DFT results

Q: What does HSE06 hybrid DFT give for LaCd2SbO6 (R3)?
A: The calculated E$_{g}$^dir is 3.51 eV, the mass density is 6.87 g/cm3 and the E$_{compound}$ − E$_{competing}$ phases is 49 meV per atom.

In experiments on Ti2CeO6 (C2/m), the band gap is 2.7 eV.
Q: What does r2SCAN meta-GGA give for Ti$_{2}$CeO$_{6}$ (P$\bar{3}$1m)?
A: The calculated E$_{g}$^dir is 1.87 eV.

Task: estimate the HSE06 hybrid DFT result for TiAgOF$_{3}$ (Pc).
Answer: calculated E$_{g}$^dir 3.78 eV

Q: What does r2SCAN+rVV10 give for HfTl$_{4}$Se$_{4}$ (P$\bar{4}$3m)?
A: The calculated E$_{g}$^dir is 1.59 eV.

In the lab, GeO2 (rutile, P42/mnm) shows a band gap of 4.68 eV (10 K, optical absorption).
Q: What does HSE06 hybrid DFT give for GeO$_{2}$ (germanium(IV) oxide) (Pna2$_{1}$)?
A: The calculated E$_{g}$^dir is 5.80 eV.

Task: estimate the HSE06 hybrid DFT result for NaRuO$_{4}$ (sodium perruthenate) (I4$_{1}$/a).
Answer: calculated E$_{g}$^dir 1.80 eV

Task: estimate the HSE06 hybrid DFT result for ScCuTe$_{2}$ (P2$_{1}$/m).
Answer: calculated E$_{g}$^dir 0.80 eV, mass density 5.73 g/cm3 and E$_{compound}$ − E$_{competing}$ phases -24 meV per atom

Measurements on Mg2CaAs2 (P-3m1) find a density of 3.4 g/cm³ (Al2CaSi2 type, X-ray density).
Task: estimate the HSE06 hybrid DFT result for Mg$_{2}$CaAs$_{2}$ (P$\bar{3}$m1).
Answer: calculated E$_{g}$^dir 2.37 eV, mass density 3.39 g/cm3 and E$_{compound}$ − E$_{competing}$ phases -106 meV per atom

Task: estimate the HSE06 hybrid DFT result for CoSb2-type rhodium diphosphide.
Answer: calculated E$_{g}$^dir 1.15 eV

Task: estimate the rev-vdW-DF2 result for GeCl2 (P21/c).
Answer: calculated E$_{g}$^dir 2.74 eV

Q: What does r2SCAN+rVV10 give for TaTlBr$_{5}$Cl$_{3}$ (P1)?
A: The calculated E$_{g}$^dir is 1.96 eV.

When GaAs (F-43m) is measured, the band gap is 1.42 eV (zincblende, 297 K, earlier measurement quoted from literature) and the density is 5.318 g/cm³ (298 K).
Q: What does HSE06 hybrid DFT give for zinc-blende gallium monoarsenide?
A: The calculated E$_{g}$^dir is 1.29 eV, the mass density is 5.24 g/cm3 and the E$_{compound}$ − E$_{competing}$ phases is -451 meV per atom.

Experiment gives Cu2HgI4 (I-42m) a density of 6.009 g/cm³. Experiment gives Cu2HgI4 (I-42m) a band gap of 1.96 eV (film, optical measurement).
Task: estimate the HSE06 hybrid DFT result for β-copper tetraiodomercurate (I$\bar{4}$2m).
Answer: calculated E$_{g}$^dir 1.95 eV, mass density 5.77 g/cm3 and E$_{compound}$ − E$_{competing}$ phases -1 meV per atom

Task: estimate the HSE06 hybrid DFT result for LuTlS$_{2}$ (R$\bar{3}$m).
Answer: calculated E$_{g}$^dir 3.24 eV

Task: estimate the HSE06 hybrid DFT result for LuPrO$_{3}$ (Pnma) (remark: 4f levels left out).
Answer: calculated E$_{g}$^dir 6.17 eV

Task: estimate the HSE06 hybrid DFT result for Be$_{2}$K$_{2}$TeS$_{4}$ (Cmcm).
Answer: calculated E$_{g}$^dir 2.53 eV

Task: estimate the HSE06 hybrid DFT result for Na2TiO3 (C2/c).
Answer: calculated E$_{g}$^dir 5.31 eV

Q: What does HSE06 hybrid DFT give for KN$_{2}$O$_{5}$F (Amm2)?
A: The calculated E$_{g}$^dir is 3.91 eV.

Task: estimate the HSE06 hybrid DFT result for FeBiO$_{4}$ (Cmmm).
Answer: calculated E$_{g}$^dir 1.47 eV

Task: estimate the HSE06 hybrid DFT result for LaLi$_{3}$Sb$_{2}$ (P$\bar{3}$m1).
Answer: calculated E$_{g}$^dir 1.12 eV

Q: What does HSE06 hybrid DFT give for Li$_{2}$GeSe$_{3}$ (Cmc2$_{1}$)?
A: The calculated E$_{g}$^dir is 2.88 eV.

Task: estimate the r2SCAN meta-GGA result for CoThH$_{5}$ (R32).
Answer: calculated E$_{g}$^dir 0.67 eV

Q: What does HSE06 hybrid DFT give for WAs$_{2}$Te$_{2}$ (P3m1)?
A: The calculated E$_{g}$^dir is 1.38 eV.

Task: estimate the HSE06 hybrid DFT result for K3VO4 (P213).
Answer: calculated E$_{g}$^dir 5.74 eV

Q: What does r2SCAN meta-GGA give for BeRaO$_{2}$ (Fd$\bar{3}$m)?
A: The calculated E$_{g}$^dir is 3.81 eV.

Q: What does HSE06 hybrid DFT give for WK$_{3}$OHS$_{4}$ (Pmn2$_{1}$)?
A: The calculated E$_{g}$^dir is 3.27 eV.

When CuAlSe2 (chalcopyrite, I-42d) is measured, the band gap is 2.65 eV (110 K, direct) and the density is 4.7 g/cm³.
Q: What does HSE06 hybrid DFT give for CuAu-ordered copper aluminum selenide?
A: The calculated E$_{g}$^dir is 1.90 eV, the mass density is 4.72 g/cm3 and the E$_{compound}$ − E$_{competing}$ phases is 15 meV per atom.

Q: What does HSE06 hybrid DFT give for CaGeP$_{2}$S$_{6}$ (P2$_{1}$)?
A: The calculated E$_{g}$^dir is 3.38 eV.

Task: estimate the rev-vdW-DF2 result for bulk Janus 2H-molybdenum sulfoselenide.
Answer: calculated E$_{g}$^dir 1.55 eV

Q: What does HSE06 hybrid DFT give for ScSBr (Pmmn)?
A: The calculated E$_{g}$^dir is 3.19 eV.

Task: estimate the HSE06 hybrid DFT result for CsBrCl$_{4}$ (C2/m).
Answer: calculated E$_{g}$^dir 3.55 eV

Q: What does rev-vdW-DF2 give for Al$_{2}$I$_{3}$Br$_{3}$ (Cm)?
A: The calculated E$_{g}$^dir is 2.43 eV.